Computed values

Formula, Space group, System, Functional, Remark, Result, experimental value
CaMg2Cu2 intermetallic, "I4/mmm, No. 139", -, DFT (LDA), without LO-TO splitting, highest phonon wavenumber at q = 0 (without LO–TO splitting) 308 cm^-1, -
RhCu2Mg3 intermetallic, "P4/mmm, No. 123", -, hybrid DFT (HSE06), without LO-TO splitting, highest phonon wavenumber at q = 0 (without LO–TO splitting) 317 cm^-1, -
FeRh2In intermetallic, "P4/mmm, No. 123", -3% [100] uniaxial strain, hybrid DFT (HSE06), -, electronic density of states near the Fermi level (within about 0.2 eV) 0.187 states/eV per atom; electron spin polarization in an energy window around E_F 42.37 %; maximum local spin moment 3.739 μB; total energy per atom referenced to zero strain 9.618 meV/atom; uniaxial tensile stress (negative in compression) -6.804 GPa, -
Y3Ru2Ni intermetallic, "P4/mmm, No. 123", +1% isotropic strain within the (110) plane, DFT (PBEsol), -, lowest optical-branch frequency at the BZ center (negative for an imaginary mode) 64.72 cm^-1, -
RuIn3, P42/mnm, +3.6% shear strain between [001] and [110], DFT (PBEsol), doubtful: the gap is so narrow that the bands may be crossed or inverted, calculated VBM–CBM gap 0.13 eV, -
MoWB (molybdenum tungsten boride), "Cmcm, No. 63", using the NbWB cell parameters, DFT (PBEsol), doubtful, direction-averaged ω_p 5.280 eV, -
ilmenite CdSnO3, -, +2.4% isotropic strain within the (10-10) plane, DFT (r2SCAN), without LO-TO splitting, highest phonon wavenumber at q = 0 (without LO–TO splitting) 607 cm^-1, -
Ti2SiC, "P4/mmm, No. 123", -0.5% [100] uniaxial strain, DFT (PBEsol), -, electronic density of states near the Fermi level (within about 0.2 eV) 0.213 states/eV per atom; mean Fermi speed 3.316 10⁵ m/s; total energy per atom referenced to zero strain 0.215 meV/atom; uniaxial tensile stress (negative in compression) -1.052 GPa, -
CaPdRhP2 (calcium palladium rhodium phosphide), "I-4m2, No. 119", -, hybrid DFT (HSE06), -, formation energy per atom -1.01 eV per atom, -
Mg2LaAs2, P-3m1, -, HSE12, -, calculated VBM–CBM gap 0.00 eV, -
KHI2, "I4/mcm, No. 140", -, hybrid DFT (HSE06), -, calculated lowest direct band-gap energy E_dir 4.699 eV; hole effective mass (harmonic mean over directions) 0.794 m₀; modulus of rigidity (Hill average) 4.79 GPa; modulus of elasticity (Hill average) 12.23 GPa; elastic constant C11 18.35 GPa; elastic constant C12 10.70 GPa, -
ZnGa2Te2Se2, "C2, No. 5", -, MACE-MPA-0 (machine-learned potential), -, formation energy per atom -0.53 eV per atom, -
Ga5P2As3, I-4m2, -, PBE0, -, calculated VBM–CBM gap 2.40 eV, "GaAs0.6P0.4 (alloy, F-43m): band gap = 1.91 eV (300 K)"
B2 RhAl, -, -2% isotropic strain within the (110) plane, rev-vdW-DF2, -, volume 13.1 Å³/atom, -
NbV3C4, Pm-3m, -, PET-OMAD-S (machine-learned potential), -, volume 9.4 Å³/atom, -
K2ScSbTe2S2, "P2/m, No. 10", -, optB86b-vdW, -, hole effective mass (harmonic mean over directions) 0.407 m₀, -
dhcp Cu, -, -, DFT (r2SCAN), doubtful, mean Fermi speed 10.31 10⁵ m/s, -
Ni2GeSi, Pmn21, -, DFT (LDA), -, electronic density of states near the Fermi level (within about 0.4 eV) 0.304 states/eV per atom, -
GaInNAs, "Pmn21, No. 31", -3% biaxial (001) strain at constant perpendicular cell length, DFT (PBEsol), -, electronic density of states near the Fermi level (within about 0.2 eV) 0.026 states/eV per atom; total energy per atom referenced to zero strain 23.46 meV/atom; mean in-plane stress σ_∥ (positive = tensile) -7.200 GPa, -
ZnCdGeSiAs4, "I-4, No. 82", -, HISS, -, "E_mix (ref. Zn2GeSiAs4 and Cd2GeSiAs4, both I-42m) 6.995 meV/atom", -
CdMgSSe, "P-4m2, No. 115", -, evGW0@r2SCAN, -, calculated VBM–CBM gap 3.22 eV, -
FrBrCl, "C2/m, No. 12", -, B3PW91, -, calculated VBM–CBM gap 3.75 eV, -
AlAsO4, "Cmmm, No. 65", -, TASK, -, average electron effective mass 0.37 m₀, -
CdZn2In2O6, R3m, at 10 GPa, r2SCAN+rVV10, -, calculated VBM–CBM gap 0.88 eV, -